Calculated properties

Formula, Space group, Theory, Volume [Å³ per atom], experiment
OsRa2LiO6, Fm-3m, r2SCAN, 14.1, -
GaScO3, R-3, vdW-DF-cx, 10.7, -
Pa2RbCsS6, P21/m, r2SCAN+rVV10, 29.9, -
YbCaAs, I4/mmm, r2SCAN+rVV10, 25.9, -
BeZnMg2Se4, I-4, r2SCANh, 22.9, -
CdI2-type MgI2, P-3m1, r2SCAN+rVV10, 34.3, "volume 34.18 Å³/atom (150 K, diffraction)"
PaOF3, R-3c, r2SCAN, 12.7, -
Fe2GdGe2, I4/mmm, r2SCAN, 16.9, -